First-principles data

[BLYP] scheelite-type KIO4: electronic part of the relative permittivity (εel) = 2.61
[revPBE] zinc-blende BN: electronic part of the relative permittivity (εel) = 4.63; vs measured: electronic permittivity = 4.5
[PBEsol+U] orthorhombic CuGeO3 (remark: on the crystal relaxed again in that, with a U of 7 eV on Cu): electronic part of the relative permittivity (εel) = 4.12; vs measured: electronic permittivity = 3 (along y, axis labelled y in source)
[HSE] beta-GaS in P6_3/mmc, at the r2SCAN+rVV10 geometry (remark: on the structure from r²SCAN+rVV10): electronic part of the relative permittivity (εel) = 5.70; vs measured: electronic permittivity = 6.7 (hexagonal, in the basal plane)
[r2SCAN with spin-orbit coupling, by independent particles and with the shift to HSE06's gap] fluorite CdF2 in Fm-3m, structure from r2SCAN relaxation: electronic part of the relative permittivity (εel) = 2.52; vs measured: electronic permittivity = 2.4
[HSE] zinc-blende InSb: electronic part of the relative permittivity (εel) = 14.5; vs measured: electronic permittivity = 15.68 (300 K, THz-TDS and far-FTIR reflectivity)
[HSEsol] wurtzite CdSe in P6_3mc: electronic part of the relative permittivity (εel) = 6.13; vs measured: electronic permittivity = 6.4
[r²SCAN] rhombohedral B4C in R-3m, at the r2SCAN+rVV10 geometry: electronic part of the relative permittivity (εel) = 7.85